Calculated properties

Formula; Symmetry; Case; Functional; Remark; Result; expt.
Al5Co4W; P4/mmm; -; PET-OMat-S (machine-learned potential); -; lowest optical phonon frequency at Γ (imaginary shown as negative) 81.32 cm⁻¹; -
CoFe5GeMn; P2/m; ordering with P2/m symmetry, 29% of pairs unlike; r2SCAN meta-GGA; doubtful; formation energy per atom -0.03 eV atom⁻¹; -
C34H54Se2; P-1; -; HSE06+D3; -; mean atomic volume 8.4 Å³ per atom; -
L12 ScPd3; Pm-3m; -; r2SCAN meta-GGA; -; mean atomic volume 15.7 Å³ per atom; volume 15.79 Å³/atom (diffraction)
Ni3PtPd3Al; C2/c; -; HSE06 hybrid DFT; -; calculated electronic band gap 0.00 eV; -
B19 AuTi; -; -; LDA+SOC; -; calculated electronic band gap 0.00 eV; -
Al2Pd; Fm-3m; -; DFT-LDA; -; "mean density of states in a window of roughly ±0.2 eV centred on EF 0.380 states/eV per atom; average electron speed at the Fermi level 10.61 10⁵ m/s"; -
Fe5Sn; C2/m; ferromagnetically ordered; vdW-DF2; -; "mean density of states in a window of roughly ±0.2 eV centred on EF 0.749 states/eV per atom; spin polarisation of the electronic states near the Fermi level -19.80 %; largest atomic spin magnetic moment 2.382 μ_B"; -
hafnium nitride (HfN); P-62m; +3% (0001) biaxial strain; HSE06 hybrid DFT; doubtful: the average over energy may be far from the value at the Fermi level itself, and can even change the other way; mean density of states in a window of roughly ±0.2 eV centred on EF 0.474 states/eV per atom; -
C4H9PO4S; Pc; +1% uniaxial deformation along [001]; r²SCAN+D3(BJ); -; calculated electronic band gap 4.36 eV; -
SnBi2ZrO6; R3; -; SCAN; -; calculated min. direct gap 2.312 eV; -
MgBe4SSe4; R3m; -; EV93; -; hole conductivity effective mass (directional harmonic mean) 0.668 m₀; -
ordered Sn0.5Ge0.5SSe; Cm; +2% equibiaxial strain in (100), other strain components zero; HSE06+D3; -; "calculated min. direct gap 1.409 eV; elastic strain energy 9.119 meV per atom; mean in-plane stress (negative in compression) 3.034 GPa"; -
Mn2CoSi; F-43m; on the lattice of Mn2CoZn; r2SCAN meta-GGA; -; "average nearest-neighbour interatomic distance 2.558 angstrom; avg. NN distance at the Si site (8 neighbors) 2.558 angstrom"; -
MgMnO3; Cmcm; -; r2SCAN meta-GGA; not the ground state; mean atomic volume 13.5 Å³ per atom; -
PdSn4; Ccce; -; DFT (PBEsol); -; mean atomic volume 23.4 Å³ per atom; volume 23.55 Å³/atom (diffraction)